Calculated properties

BEEF-vdW gives VMnFe4 (space group F-43m) (remark: doubtful) a volume of 12.5 Å³/atom.
vdW-DF-C09 gives NbMoTe4 (space group Amm2) (-0.8% uniaxial strain along [100]) a density of states within about 0.2 eV of the Fermi level of 0.621 states/eV per atom.
PET-OMat-S (machine-learned potential) predicts that U2Ni2In (space group P4/mbm) ((001) in-plane biaxial strain of +1.6%) has a volume of 19.3 Å³/atom.
r2SCAN meta-GGA predicts that CrCo3Sb4 (space group P-3m1) (magnetic ordering: 120° spiral) has a magnetic moment of 0.00 μB/atom.
optB86b-vdW predicts that LaIrIn2 (space group Cmcm) (remark: doubtful: it includes the strain energy of another functional's geometry) has a formation energy of -0.51 eV/atom.
PET-OMat-S (machine-learned potential) predicts that TiVCu (space group Cmmm) has a formation energy of 0.00 eV/atom.
GW (G₀W₀@PBE) predicts that ZrGeO4 (space group I-4m2) has a calculated band gap of 5.02 eV.
DFT (PBEsol) predicts that Sc2IrCo (space group P4/mmm) (P4/mmm atomic arrangement with 33% mixed pairs) has a magnetic moment of 0.05 μB/atom.
HSE06 hybrid DFT predicts that SrAuCuGe2 (space group I-4m2) (remark: doubtful: it includes the strain energy of another functional's geometry) has a formation energy of -0.43 eV/atom.
MACE-MPA-0 (machine-learned potential) predicts that Mo2CAs (space group Pmm2) (remark: doubtful: it relaxed to a cell whose proportions differ from the given one's by over 8%) has a lowest optical phonon at the zone centre (negative if imaginary) of 37.74 cm⁻¹.
r2SCAN meta-GGA gives Tl2GeSe3 (space group P-1) (+1.5% biaxial strain in the (001) plane) a lattice constant a of 7.106 Å, a lattice constant b of 7.175 Å, a lattice constant c of 8.741 Å, a density of 6.399 g/cm³, a mean distance to the nearest neighbour of 2.610 Å and a shortest distance from Ge to its first shell of neighbours of 2.318 Å. In experiments on Tl2GeSe3 (P-1), a = 6.925, b = 6.934, c = 8.771 Å (X-ray diffraction, on the paper's own axes). In experiments on unstrained Tl2GeSe3 (triclinic, P-1), the density is 6.81 g/cm³ (X-ray density).
DFT-LDA predicts that ZnHfN2 (space group I41/amd) has a volume of 10.8 Å³/atom.
AM05 predicts that Mg2Hg3ZnS6 (space group P3m1) (under 2 GPa pressure) has an electron effective mass of 0.12 m_e.
PET-OMat-S (machine-learned potential) predicts that Ce2MnIr2 (space group C2/m) has a shear modulus (Hill average) of 12.22 GPa, a Young's modulus (Hill average) of 35.23 GPa, a highest zone-centre vibration of the computed cell of 231.2 cm⁻¹, a Poisson's ratio (Hill average) of 0.442, a longitudinal speed of sound in a polycrystal of 3.177 km/s and a transverse speed of sound in a polycrystal of 1.027 km/s.
optB86b-vdW predicts that Ni3Ga (space group I4/mmm) (+1.5% uniaxial strain along [110]) has a calculated band gap of 0.00 eV. In the lab, unstrained Ni3Ga (Cu3Au type, Pm-3m) shows a band gap of 0 eV (a metal, no gap).
r2SCAN meta-GGA gives wurtzite-stannite Cu2HgGeS4 (under 12 GPa pressure) a calculated band gap of 0.80 eV. When Cu2HgGeS4 (high-temperature orthorhombic, Pmn21) at ambient pressure is measured, the band gap is 1.6 eV.
GW (G₀W₀@r2SCAN) predicts that PbZnTe2 (space group R3m) ((0001) in-plane biaxial strain of -2%) has a calculated smallest direct gap of 1.524 eV.
vdW-DF3-opt2 gives IrRh2Pt12 (space group I4/m) (under 5 GPa pressure) a volume of 14.8 Å³/atom.
BEEF-vdW predicts that RhNiCu3Al5 (space group P4mm) has a density of states within about 0.2 eV of the Fermi level of 0.325 states/eV per atom.
PET-OMat-S (machine-learned potential) gives Cs2AuSb (space group Cmcm) (remark: without LO-TO splitting) a highest zone-center phonon of 162 cm-1.
DFT-LDA predicts that CoPd5 (space group C2/m) has a magnetic moment of 0.59 μB/atom.
G0W0+BSE predicts that TiGeO4 (space group I-4) (with the lattice vectors of SiGeO4) has a median energy of the optical transitions of 9.203 eV.
r2SCANh gives IBr3 (space group P-1) (on the lattice of ICl3) a calculated smallest direct gap of 1.942 eV.
DD-RSH-CAM predicts that LaYAl2O6 (space group P4/mmm) has a calculated band gap of 5.62 eV.
r2SCAN+rVV10 predicts that Zr2Nb2Si3 (space group C2/m) has a formation energy of -0.52 eV/atom.
MACE-MPA-0 (machine-learned potential) gives Ni4Cu5Ru3 (space group P3m1) an elastic constant C11 of 305.9 GPa, an elastic constant C12 of 148.8 GPa, an elastic constant C13 of 107.2 GPa, an elastic constant C33 of 346.5 GPa and an elastic constant C44 of 38.28 GPa.
HSE06 hybrid DFT predicts that RbVBr6 (space group F-43m) (with the lattice vectors of CsVBr6) has a mean distance to the nearest neighbour of 2.601 Å and a mean distance from the Rb site to its 12 nearest neighbours of 3.854 Å.
PET-OMat-S (machine-learned potential) predicts that Hf3Co4Ge4 (space group Immm) has a lowest optical phonon at the zone centre (negative if imaginary) of 83.22 cm⁻¹.
revTPSS gives BaZn2Bi2 (space group I4/mmm) (+1% strain applied along the [110] axis) a calculated band gap of 0.00 eV.
HSE06 hybrid DFT predicts that WMo2O8 (space group P-3m1) has a density of states within about 0.4 eV of the Fermi level of 0.206 states/eV per atom.
rev-vdW-DF2 gives MgPSe3 (space group R-3) a hole mass (harmonic mean over directions) of 0.866 m_e.
DFT (PBEsol) gives Cu5InF8 (space group R-3m) a density of states within about 0.4 eV of the Fermi level of 0.980 states/eV per atom.